Simulation summary

- rutile GeO2, -1% (001) biaxial strain: rigid-ion Morse (force field) E_strained − E_unstrained 3.049 meV atom⁻¹, mean in-plane stress σ_∥ (positive = tensile) -5.305 GPa
- wurtzite InN: PBEsol c44 47.57 GPa, isotropic Poisson ratio (VRH) 0.326, calculated Vickers hardness (empirical relation) 8.072 GPa, longitudinal acoustic velocity (polycrystalline average) 5.464 km/s, polycrystalline transverse sound velocity 2.774 km/s, elastic Debye temperature θ_D 372.1 K; vs experimental value: Vickers hardness = 11.2 GPa, Debye temperature = 660 K (calorimetric, fit over narrow temperature range, heat capacity Debye fit); InN (P63mc): C44 = 55 GPa (film, grazing-incidence inelastic x-ray scattering)
- La2ZnTiO6 (space group R-3): LDA (remark: doubtful) hole effective mass (harmonic mean over directions) 0.921 mₑ
- NaSb3O9 (space group P6/mmm): PBE lattice constant a 7.505 Å, unit-cell edge length c 3.968 Å, crystal density 4.566 g/cc, average distance from each atom to its closest neighbor 2.033 Å, minimum first-shell distance around Na 2.590 Å, longest center-to-vertex distance in the Na coordination polyhedron 2.590 Å
- Zn2SSe (space group P3m1): PBE V/N 22 Å^3/atom
- Ta5VN6 (space group P-6), -0.5% [1-100] uniaxial strain: PBEsol DOS near E_F (about ±0.4 eV) 0.184 states/eV per atom, E_strained − E_unstrained 0.402 meV atom⁻¹, axial stress under uniaxial loading (tensile positive) -2.185 GPa
- Sr2CaMoO6 (space group Fm-3m): LDA Voigt–Reuss–Hill shear modulus 57.57 GPa, Hill-averaged Young's modulus 152.2 GPa, c11 305.8 GPa, c12 61.39 GPa, c44 32.91 GPa
- rock-salt GeS: PBEsol V/N 19 Å^3/atom; vs experimental value: GeS (Pnma): volume = 20.48 Å³/atom (diffraction)
- NaGe5 (space group P-42_1m), +1% [110] uniaxial strain: PBEsol (remark: doubtful) E_strained − E_unstrained 0.799 meV atom⁻¹
- Ru3Co3Ni (space group R3m): PBEsol E_f 0.2 eV/atom
- cubic BaTiO3, +1% (001) biaxial strain: PBE crystal density 5.828 g/cc, average distance from each atom to its closest neighbor 2.187 Å, minimum first-shell distance around Ba 2.856 Å, longest center-to-vertex distance in the Ba coordination polyhedron 2.880 Å, strain along the (001) plane normal -0.712 %; vs experimental value: unstrained BaTiO3 (cubic, Pm-3m): density = 6.02 g/cm³
- Na3FeAl9Si5 (space group P-62m): PBE maximum spin magnetic moment on a single atom 0.000 Bohr magnetons
- BiVC2 (space group P6_3mc), -2.4% (0001) biaxial strain: PBE+D3(BJ) V/N 16 Å^3/atom
- CaMgFeH6 (space group F-43m), -0.75% (110) biaxial strain: PBEsol E_strained − E_unstrained 0.638 meV atom⁻¹, mean in-plane stress σ_∥ (positive = tensile) -1.196 GPa
- MnFeCr4S8 (space group F-43m): PBEsol (remark: not the ground state) DOS near E_F (about ±0.4 eV) 0.521 states/eV per atom, degree of spin polarisation around E_F -20.72 %, maximum spin magnetic moment on a single atom 4.016 Bohr magnetons
- CdZnAsI (space group R3m), -3% (0001) biaxial strain: PET-OMAD-S (machine-learned potential) E_strained − E_unstrained 18.51 meV atom⁻¹, mean in-plane stress σ_∥ (positive = tensile) -3.429 GPa
- SrNbO3 (space group Pnma): PBE computed bandgap energy 0.0 eV
- FePb2TaO6 (space group Fm-3m): revPBE (remark: not the ground state) magnetic moment per atom 0.5 μB/atom
- Sc4InN5 (space group Immm), +1.2% [001] uniaxial strain: r2SCAN lattice constant a 3.215 Å, unit-cell edge length b 4.527 Å, unit-cell edge length c 16.22 Å, crystal density 5.131 g/cc, average distance from each atom to its closest neighbor 2.249 Å, minimum first-shell distance around N 2.229 Å
- Na9Ga4 (space group Cmcm): PBEsol DOS near E_F (about ±0.4 eV) 0.421 states/eV per atom
- Mo (space group Im-3m): RPBE DOS near E_F (about ±0.2 eV) 0.630 states/eV per atom, mean Fermi speed 7.754 10⁵ m/s, Voigt–Reuss–Hill shear modulus 117.8 GPa, Hill-averaged Young's modulus 306.7 GPa, c11 455.8 GPa, c12 159.4 GPa; vs experimental value: shear modulus = 126 GPa (polycrystal, 293 K), Young's modulus = 324 GPa (bcc, 298 K), C11 = 465 GPa (body-centered cubic, quoted earlier experiment), C12 = 176 GPa (bcc)
- HfTiC2 (space group C2/m), +1.2% (100) biaxial strain: PBEsol V/N 11 Å^3/atom
- VTaSe4 (space group P-6m2), +1.6% (0001) biaxial strain: r2SCAN magnetic moment per atom 0.2 μB/atom
- LiGaTe2 (space group R3m): PBEsol V/N 29 Å^3/atom
- YGe2NbO8 (space group I-4), -1% [100] uniaxial strain: PBEsol (remark: doubtful: the k-points may have missed a band edge, or a crossing of bands) electron effective mass m* 1.94 mₑ
- GaAl5N3P3 (space group Cm), -0.5% (001) biaxial strain: PBEsol (remark: doubtful) hole effective mass (harmonic mean over directions) 0.415 mₑ
- CrOsO6 (space group P4/mbm), +1% (001) biaxial strain: r2SCAN lattice constant a 5.142 Å, unit-cell edge length c 7.330 Å, crystal density 5.796 g/cc, average distance from each atom to its closest neighbor 1.833 Å, strain along the (001) plane normal -0.086 %
- CdHgZnSe3 (space group C222): PET-OMat-S (machine-learned potential) V/N 28 Å^3/atom
- GaS, two-dimensional crystal, ε_yy = +1.5%, other strain components zero, y in-plane and ⊥ shortest lattice vector: HSE06@PBE electron affinity χ 3.5 eV
- VFeP2S6 (space group C2), -1% (001) biaxial strain: rVV10 lattice constant a 5.789 Å, unit-cell edge length b 10.36 Å, unit-cell edge length c 6.673 Å, crystal density 3.122 g/cc, average distance from each atom to its closest neighbor 2.134 Å, minimum first-shell distance around S 2.042 Å
- zinc-blende CdS: PBE (remark: without LO-TO splitting) ω_max(Γ) 216 1/cm; vs experimental value: CdS (F-43m): highest zone-centre phonon = 246 cm⁻¹ (film, 4.1 nm, 100 K, in situ resonant Raman)
- BiRuO3 (space group R3c), +1% biaxial strain in the (0001) plane: PBE V/N 12 Å^3/atom